DFT results

Fe7Ir (P4/mmm)
functional: PET-OMat-S (machine-learned potential)
remark: without LO-TO splitting
top optical phonon: 290 cm-1

VMnPt4Al2 (P4mm)
functional: PET-OMat-S (machine-learned potential)
volume: 14.7 Å³/atom

Sc4Bi2PSe (P4/mmm)
functional: HSE06
volume: 23.3 Å³/atom

zinc-blende beryllium sulfide (F-43m), +1.5% (111) biaxial strain, out-of-plane dimension fixed
functional: HSE06
mean electron mass: 0.36 m_e

AgGaTe2 (silver gallium telluride) (Amm2), fixed AgAlTe2 cell
functional: r2SCAN
mean distance to the nearest neighbour: 2.662 Å
mean distance from the Ga site to its 4 nearest neighbours: 2.704 Å

NbReS3Se (P3m1)
functional: vdW-DF
density of states within about 0.2 eV of the Fermi level: 0.769 states/eV per atom
spin polarisation near the Fermi level: 35.80 %
largest spin moment on one atom: 0.583 μB

Sc6Co3AsP2 (C2), P = 5 GPa
functional: r2SCAN
density of states within about 0.4 eV of the Fermi level: 0.633 states/eV per atom

ordered Zn4Al0.5Ga0.5 (C2/m), -1% (001) biaxial strain
functional: r²SCAN+D4
calculated band gap: 0.00 eV

In2AsPS6 (Pmmn)
functional: HSE06
volume: 26.7 Å³/atom

AuCuHgSnTe4 (I-4)
functional: PBEsol
volume: 30.9 Å³/atom

C24H56BiI9N4 (P-1)
functional: HSE06
calculated band gap: 2.80 eV
lab value: optical gap = 1.58 eV (absorption onset)

Ba3SrGe2O6 (P-3m1)
functional: PBEsol
static permittivity: 34.0

Ba5Ga6 (P-6m2)
functional: PET-OMat-S (machine-learned potential)
lowest optical phonon at the zone centre (negative if imaginary): 35.54 cm⁻¹

C24H16N2 (P2_1/c)
functional: r²SCAN+rVV10
mean electron mass: 3.69 m_e

BaLaS2F (P4/nmm)
functional: PET-MAD-S 1.6 (machine-learned potential)
volume: 26.0 Å³/atom

Ba2GaAgO4 (P4/mmm)
functional: r2SCAN
elastic constant C33: 149.3 GPa
elastic constant C44: 20.13 GPa
Poisson's ratio (Hill average): 0.333
longitudinal speed of sound in a polycrystal: 4.736 km/s
transverse speed of sound in a polycrystal: 2.370 km/s
elastic Debye temperature: 311.1 K

Ir5Ni (Amm2)
functional: PBEsol
calculated band gap: 0.00 eV

Ni2AgCu6Sn3 (Imm2), P = 10 GPa
functional: SG4
density of states within about 0.4 eV of the Fermi level: 0.374 states/eV per atom

Si2Ge3C (P3m1)
functional: r2SCAN
density: 4.381 g/cm³
mean distance to the nearest neighbour: 2.196 Å
lattice constant a: 3.694 Å
lattice constant c: 9.174 Å
mean distance from the Si site to its first shell of neighbours: 2.268 Å

TiRu2RhAl2 (P4mm)
functional: PET-OMat-S (machine-learned potential)
shear modulus (Hill average): 99.91 GPa
Young's modulus (Hill average): 255.8 GPa
elastic constant C11: 334.2 GPa
elastic constant C12: 129.1 GPa
elastic constant C13: 117.6 GPa
elastic constant C33: 349.1 GPa

wurtzite mercury sulfide
functional: rev-vdW-DF2
shear modulus (Hill average): 12.85 GPa
Young's modulus (Hill average): 35.73 GPa
energy relative to the P3221 structure: 31.47 meV/atom
Poisson's ratio (Hill average): 0.390
longitudinal speed of sound in a polycrystal: 3.121 km/s
transverse speed of sound in a polycrystal: 1.326 km/s
lab value: HgS (cinnabar, P3121): longitudinal speed of sound = 2.4 km/s, transverse speed of sound = 1.27 km/s

KSeO4 (P-1)
functional: HSE06
calculated smallest direct gap: 5.401 eV

Hf3Rh2CoAl3 (P-62m)
functional: LDA
density of states within about 0.2 eV of the Fermi level: 0.685 states/eV per atom

PbSn5Se6 (C2/m)
functional: PET-OMAD-S (machine-learned potential)
energy of formation: -0.46 eV/atom

Ti2Al2C3 (C2/m), [001]–[010] shear strain: +2.25%
functional: r2SCAN
density of states within about 0.2 eV of the Fermi level: 0.342 states/eV per atom
energy relative to the unstrained cell: 2.008 meV/atom
shear stress: 2.534 GPa

HgN3 (mercurous azide) (P2_1/c)
functional: v2-sregTM
calculated band gap: 2.30 eV

Pt2NiAl4 (R-3m)
functional: PBEsol+DMFT
largest lasting moment of a d shell in the paramagnet: 0.092 μB
largest instantaneous moment of a d shell: 0.960 μB
mass enhancement of the quasiparticles: 1.109

Fe7Re6 (R-3m)
functional: mBEEF
density of states within about 0.4 eV of the Fermi level: 0.927 states/eV per atom
spin polarisation near the Fermi level: -1.64 %
largest spin moment on one atom: 1.615 μB

Mo2S2SeTe (P3m1)
functional: LDA (VWN)
calculated smallest direct gap: 1.193 eV

MnAuLi (I4mm)
functional: PBEsol
elastic constant C33: 142.0 GPa
elastic constant C44: 44.07 GPa
largest spin moment on one atom: 3.840 μB
orbital moment of the most magnetic element: -0.003 μB

CaScAgTe3 (Cmcm)
functional: PBEsol
lowest optical phonon at the zone centre (negative if imaginary): 37.50 cm⁻¹

Nb2VSiGe5 (C2)
functional: HSE06
density of states within about 0.2 eV of the Fermi level: 0.340 states/eV per atom